Calculated properties

* MoWS₆ [P4/mmm]: PET-OMAD-S (machine-learned potential) elastic stiffness c44 15.60 GPa
* Cd₃BeS₃Se [R3m]: PET-OMAD-S (machine-learned potential) elastic stiffness c44 16.75 GPa, Poisson's ratio (Hill) 0.373, longitudinal sound speed in the polycrystalline material 4.189 km/s, transverse wave speed cT in a polycrystalline solid 1.886 km/s, elastic Debye temperature θD 223.3 K
* tellurium-I: PET-MAD-S 1.6 (machine-learned potential) elastic stiffness c44 22.85 GPa, Poisson's ratio (Hill) 0.300, longitudinal sound speed in the polycrystalline material 2.227 km/s, transverse wave speed cT in a polycrystalline solid 1.190 km/s, elastic Debye temperature θD 119.2 K; vs experiment: C44 = 31.4 GPa (trigonal, adiabatic), Poisson's ratio = 0.33 (hexagonal), longitudinal speed of sound = 2610 m/s (hexagonal, 293 K), transverse speed of sound = 1.41 km/s (polycrystal, 98% dense, ultrasonic pulse-echo), Debye temperature = 153 K (low temperature limit)
* Mn₂RhBa₃O₉ [R3m]: PET-OMat-S (machine-learned potential) elastic stiffness c44 28.44 GPa, Poisson's ratio (Hill) 0.280, longitudinal sound speed in the polycrystalline material 4.994 km/s, transverse wave speed cT in a polycrystalline solid 2.761 km/s, elastic Debye temperature θD 380.6 K
* wurtzite gallium(III) antimonide: GGA-PBE (remark: doubtful) elastic stiffness c44 22.87 GPa, Poisson's ratio (Hill) 0.257, Vickers hardness (empirical model) 4.038 GPa, longitudinal sound speed in the polycrystalline material 3.921 km/s, transverse wave speed cT in a polycrystalline solid 2.244 km/s, elastic Debye temperature θD 239.0 K; vs experiment: GaSb (F-43m): longitudinal speed of sound = 4.3 km/s, transverse speed of sound = 2.52 km/s; GaSb (zincblende, F-43m): Poisson's ratio = 0.31, hardness = 450 kgf/mm², Debye temperature = 266.1 K (from elastic constants, referred to 0 K)
* Al₃Ag [Pm-3m]: GGA-PBEsol elastic stiffness c44 13.87 GPa, Poisson's ratio (Hill) 0.385, longitudinal sound speed in the polycrystalline material 5.064 km/s, transverse wave speed cT in a polycrystalline solid 2.188 km/s, elastic Debye temperature θD 289.4 K
* MoTiN₂ [P-3m1]: PET-OMat-S (machine-learned potential) elastic stiffness c44 210.8 GPa, Poisson's ratio (Hill) 0.246, longitudinal sound speed in the polycrystalline material 8.676 km/s, transverse wave speed cT in a polycrystalline solid 5.033 km/s, elastic Debye temperature θD 774.0 K
* platinum: GGA-PBEsol elastic stiffness c44 76.83 GPa, Poisson's ratio (Hill) 0.395, longitudinal sound speed in the polycrystalline material 4.188 km/s, transverse wave speed cT in a polycrystalline solid 1.748 km/s, elastic Debye temperature θD 238.6 K; vs experiment: C44 = 76.5 GPa (single crystal, 300 K), Poisson's ratio = 0.38 (fcc, commercial purity), longitudinal speed of sound = 3.96 km/s (polycrystal, 293 K), transverse speed of sound = 1.67 km/s (298 K), Debye temperature = 230 K (fcc)
* graphite (carbon) [P6₃/mmc]: rev-vdW-DF2 elastic stiffness c44 5.23 GPa, Poisson's ratio (Hill) 0.207; vs experiment: C44 = 4 GPa (graphite, velocity of sound), Poisson's ratio = 0.31 (graphite, polycrystal, 298 K, isotropic graphite, extrapolated to zero porosity)
* aluminium: SCAN elastic stiffness c44 21.61 GPa; vs experiment: C44 = 28 GPa (fcc, single crystal, 298 K)
* Zr₄GeO₁₀ [R-3m]: rigid-ion Morse (force field) elastic stiffness c44 231.2 GPa, Poisson's ratio (Hill) 0.299, longitudinal sound speed in the polycrystalline material 8.765 km/s, transverse wave speed cT in a polycrystalline solid 4.693 km/s, elastic Debye temperature θD 709.6 K
* CoIrSi₄ [P4/mmm]: PET-OMat-S (machine-learned potential) elastic stiffness c44 63.24 GPa, Poisson's ratio (Hill) 0.362, longitudinal sound speed in the polycrystalline material 5.769 km/s, transverse wave speed cT in a polycrystalline solid 2.685 km/s, elastic Debye temperature θD 371.6 K
* Ta3Cr3C4 [P3m1]: MACE-MPA-0 (machine-learned potential) elastic stiffness c44 86.09 GPa
* Al₃Ga₂Sb₂As₃ [R3m]: PET-MAD-S 1.6 (machine-learned potential) elastic stiffness c44 31.81 GPa
* Mn₂YSb₂ [P-3m1]: PET-OMat-S (machine-learned potential) elastic stiffness c44 1.52 GPa, Poisson's ratio (Hill) 0.420
* Ga₃InTe₂Se₂ [P3m1]: SevenNet-0+D3(BJ) (machine-learned potential) elastic stiffness c44 5.42 GPa
* Hg₃Cd₂S₃Se₂ [R3m]: Stillinger-Weber (force field) elastic stiffness c44 24.00 GPa
* Ga5P2As2Sb [I-4m2]: PET-OMAD-S (machine-learned potential) elastic stiffness c44 47.05 GPa
* Cu₃Ba₂As₂O₂ [I4/mmm]: PET-OMat-S (machine-learned potential) elastic stiffness c44 44.45 GPa, Poisson's ratio (Hill) 0.251, longitudinal sound speed in the polycrystalline material 4.233 km/s, transverse wave speed cT in a polycrystalline solid 2.442 km/s, elastic Debye temperature θD 303.9 K
* AlHf₆SiC₄ [P-6m2]: PET-MAD-S 1.6 (machine-learned potential) elastic stiffness c44 130.1 GPa, Poisson's ratio (Hill) 0.208, longitudinal sound speed in the polycrystalline material 5.328 km/s, transverse wave speed cT in a polycrystalline solid 3.236 km/s, elastic Debye temperature θD 433.5 K
* ZnMg₂Cd₂Te₅ [R3m]: SevenNet-0 (machine-learned potential) elastic stiffness c44 10.16 GPa, Poisson's ratio (Hill) 0.358, longitudinal sound speed in the polycrystalline material 3.307 km/s, transverse wave speed cT in a polycrystalline solid 1.554 km/s, elastic Debye temperature θD 160.5 K
* Ge₅Si [P-3m1]: PET-MAD-S 1.6 (machine-learned potential) elastic stiffness c44 35.64 GPa, Poisson's ratio (Hill) 0.253, Vickers hardness (empirical model) 6.007 GPa, longitudinal sound speed in the polycrystalline material 4.987 km/s, transverse wave speed cT in a polycrystalline solid 2.869 km/s, elastic Debye temperature θD 336.5 K
* TaMoCo6 [P4/mmm]: EAM (force field) elastic stiffness c44 111.9 GPa, Poisson's ratio (Hill) 0.366, longitudinal sound speed in the polycrystalline material 4.937 km/s, transverse wave speed cT in a polycrystalline solid 2.269 km/s, elastic Debye temperature θD 329.8 K
* Hg₃S₂Se [P3m1]: Stillinger-Weber (force field) elastic stiffness c44 20.00 GPa, Poisson's ratio (Hill) 0.341, longitudinal sound speed in the polycrystalline material 3.409 km/s, transverse wave speed cT in a polycrystalline solid 1.676 km/s, elastic Debye temperature θD 188.9 K
* In₃PAs₂ [I-4m2]: GGA-PBE elastic stiffness c44 35.40 GPa, Poisson's ratio (Hill) 0.279, Vickers hardness (empirical model) 4.041 GPa, longitudinal sound speed in the polycrystalline material 4.143 km/s, transverse wave speed cT in a polycrystalline solid 2.292 km/s, elastic Debye temperature θD 248.8 K
* columbium: GGA-PBEsol elastic stiffness c44 18.26 GPa; vs experiment: C44 = 29 GPa (bcc)
* Cd2HgZnSe4 [P3m1]: SevenNet-0 (machine-learned potential) elastic stiffness c44 11.42 GPa, Poisson's ratio (Hill) 0.366, longitudinal sound speed in the polycrystalline material 3.282 km/s, transverse wave speed cT in a polycrystalline solid 1.507 km/s, elastic Debye temperature θD 165.4 K
* GeHf₂C₂Sn [P3m1]: PET-MAD-S 1.6 (machine-learned potential) elastic stiffness c44 38.38 GPa
* AgCuIn [I4mm]: MACE-MPA-0 (machine-learned potential) elastic stiffness c44 35.92 GPa, Poisson's ratio (Hill) 0.408
* MoNb₂VSi₈ [P4/mmm]: PET-OMat-S (machine-learned potential) elastic stiffness c44 161.2 GPa
* AlGaInSb₃ [P3m1]: GGA-PBEsol (remark: doubtful) elastic stiffness c44 22.69 GPa, Poisson's ratio (Hill) 0.295, Vickers hardness (empirical model) 3.488 GPa, longitudinal sound speed in the polycrystalline material 3.910 km/s, transverse wave speed cT in a polycrystalline solid 2.109 km/s, elastic Debye temperature θD 223.7 K
* HgCd₃Se₃Te [P3m1]: Stillinger-Weber (force field) elastic stiffness c44 22.60 GPa, Poisson's ratio (Hill) 0.287, longitudinal sound speed in the polycrystalline material 3.560 km/s, transverse wave speed cT in a polycrystalline solid 1.945 km/s, elastic Debye temperature θD 209.9 K